Computed values

* Fe₂WCSn [P4/mmm], (001) in-plane biaxial strain of -2%: hybrid DFT (HSE06) theoretical band gap 0.00 eV
* Mn₄HgGaC₂ [P6̄m2], ferromagnetically ordered: MN15-L theoretical band gap 0.00 eV
* A15 Cr₃Rh [Pm3̄n], (001) in-plane biaxial strain of +1%: DFT-PBEsol theoretical band gap 0.00 eV [experiment: unstrained Cr3Rh (A15, Pm-3n): band gap = 0 eV (a metal, no gap)]
* C₁₆H₁₀HgN₄S₄ [C2], 2 GPa: HSE06+D3 theoretical band gap 3.36 eV
* VHf₂Se₆ [P3̄1m]: PBEsol+DMFT theoretical band gap 0.00 eV
* AlGaNb₂O₈ [Cm], uniaxial ε_[001] = +1%, ε⊥ = 0: DFT (r2SCAN) theoretical band gap 3.93 eV
* pyrite-type ruthenium disulfide: r²SCAN+D3(BJ) theoretical band gap 0.90 eV [experiment: band gap = 1.4 eV (laurite, approximate value)]
* YTi₂S₄I [P4/mmm], (001)-plane biaxial strain: -3%, cell clamped out of plane: DFT (LDA) theoretical band gap 0.00 eV
* NaScBi2O6 [R3]: revPBE0 theoretical band gap 2.29 eV
* SrPbCl₆ [R3̄m]: rVV10 theoretical band gap 0.47 eV
* Hf3PtSe8 [P1], P1 order: r²SCAN0 (remark: doubtful: a label or description may not fit the structure that was computed) theoretical band gap 1.56 eV
* Cu₄CdAl [C2/m], using the Cu₄ZnAl cell parameters: DFT-PBEsol theoretical band gap 0.00 eV
* zinc metastannate [R32]: HSE06@PBE theoretical band gap 2.99 eV [experiment: ZnSnO3 (phase not stated): band gap = 3.5 eV (1e+20 carriers per cm³)]
* rock salt scandium monoselenide: hybrid DFT (HSE06) theoretical band gap 0.00 eV
* W₂MoSe₄Te₂ [P6̄m2]: PBEsol+DMFT theoretical band gap 0.64 eV
* FeCo2Pt4Ni [P2/m], -0.5% biaxial strain in the (100) plane: DFT-PBEsol theoretical band gap 0.00 eV
* Sr2MnWO6 [P21/c]: LC-ωPBE (remark: not the ground state; doubtful) theoretical band gap 7.79 eV
* TiTa2WS8 [P2/m]: HSE06+D3(BJ) theoretical band gap 0.00 eV
* Mn₅NiCu₄ [P3m1]: DFT-PBEsol (remark: not the ground state) theoretical band gap 0.00 eV
* Ca₄Zn₂N₂AsP [Pm], using the Sr₄Zn₂N₂AsP cell parameters: PBEsol+D3(BJ) theoretical band gap 0.55 eV
* C₁₀H₁₈Br₂N₄S₂Sn [P1̄], +1.2% [010] uniaxial strain: HISS (remark: doubtful: the cells may differ in a second way, such as a distortion that only some of them made, so their differences needn't come from the stated change) theoretical band gap 4.97 eV
* CaIn₂I₄ [C2/m]: DFT (r2SCAN) theoretical band gap 2.64 eV
* ZrRuCoGe [F4̄3m]: hybrid DFT (HSE06) theoretical band gap 0.00 eV
* CrFeH [Pmma], (100) in-plane biaxial strain of +1.5%: DFT-PBEsol theoretical band gap 0.00 eV
* C₂N₂Te₂ [P2₁2₁2₁], 4 GPa: HSE06+D3 theoretical band gap 2.64 eV
* Fe₅Al₃ [Im3̄m], (001)-plane biaxial strain: +2%, cell clamped out of plane: HSEsol theoretical band gap 0.00 eV
* Ni₇Au₂ [P3̄1m]: DFT (LDA) theoretical band gap 0.00 eV
* PdNb₂Te₆ [C2/m], uniaxial ε_[010] = -4.5%, ε⊥ = 0: hybrid DFT (HSE06) theoretical band gap 0.00 eV
* Ba₂SrAlO [P4/mmm]: DFT (LDA) theoretical band gap 0.00 eV
* calcium thioaluminate [I422], uniaxial ε_[100] = +1.6%, ε⊥ = 0: evGW0@r²SCAN (remark: doubtful: the step to a band edge, which was taken from another method's bands, may not hold here) theoretical band gap 5.55 eV [experiment: unstrained CaAl2S4 (Fddd): band gap = 4.63 eV (single crystal, 300 K, optical energy gap)]
* C₆Al₂Cl₁₀N₂S₄ [P1̄]: HSE06+D3(BJ) theoretical band gap 1.42 eV
* HfSnSe₄ [P3̄m1], (0001)-plane biaxial strain: +2%, cell clamped out of plane: GW (G0W0 from PBE) theoretical band gap 1.10 eV